Calculated properties

TaIrCoNi (I-4m2), on the lattice of TaIrPtNi | r2SCAN | net moment 0.4 μB/atom
tetragonal MgMnGe (P4/nmm) | LDA | net moment 1.0 μB/atom
ScMnCo4 (F-43m), on the lattice of YMnCo4 | LDA+U+SOC | net moment 1.5 μB/atom
B19 TiAu martensite, under biaxial strain of +1.5% in the (001) plane | r²SCAN+SOC | net moment 0.6 μB/atom
Y2MoNbSi2 (P-4m2) | PBEsol (remark: doubtful: two programs disagree under PBEsol) | net moment 0.1 μB/atom
trigonal Cr₂WRh₉ (P-3m1) | r2SCAN | net moment 0.3 μB/atom
hexagonal FeCo₅ (P-62m) | WC | net moment 1.7 μB/atom
orthorhombic SnGeMo₂O₈ (Imm2) | PBEsol+SOC (remark: not the ground state) | net moment 0.3 μB/atom
cubic TiIrCoAl (F-43m), at a pressure of 4 GPa | WC | net moment 0.2 μB/atom
rhombohedral La₂FeNiO₆ (R-3) | PBEsol | net moment 0.4 μB/atom
L12 CrNi₃ | HSE06 | net moment 1.3 μB/atom
monoclinic Cd₃Pt₆CoNi₂ (C2/m) | AM05 | net moment 0.3 μB/atom
inverse Heusler Fe₂CoSi | HISS (remark: doubtful: the run may have ended in a false, metastable or unconverged electronic or spin state) | net moment 1.7 μB/atom; vs experiment: saturation moment per atom = 1.3 μB (polycrystal, 1.8 K, SQUID magnetometry)
CrTi2SiC4 (P3m1) | r2SCAN | net moment 0.2 μB/atom
trigonal MgMnTeO₆ (P312) | HSE06 (remark: not the ground state) | net moment 0.3 μB/atom
ScMnNiPt (F-43m) | rMS-RPBEl | net moment 1.2 μB/atom
cubic MnCo₃Se₄ (P-43m) | HSE06 | net moment 1.8 μB/atom
orthorhombic Fe₆Ni₃SiGe₂ (Imm2) | MS1 | net moment 1.3 μB/atom
hexagonal MnAu₅ (P-62m), at a pressure of 6 GPa | PBEsol+SOC | net moment 0.7 μB/atom
Co2Ni3Ag (P4/mmm), +1.5% biaxial strain in the (001) plane, other dimensions held | r2SCAN | net moment 1.0 μB/atom
rhombohedral NiPtF₆ (R-3), under biaxial strain of +0.75% in the (10-10) plane | PBEsol | net moment 0.2 μB/atom; vs experiment: unstrained NiPtF6 (LiSbF6 type, R-3): saturation moment per atom = 0.136 μB (4.2 K, magnetization vs 1/H)
orthorhombic VSe₂ (Pnma) | PBEsol | net moment 0.3 μB/atom
tetragonal KVF₂Cl₂ (P4/mmm) | HSE06 | net moment 0.3 μB/atom
Sc2NbVO7 (Cm) | PBEsol | net moment 0.2 μB/atom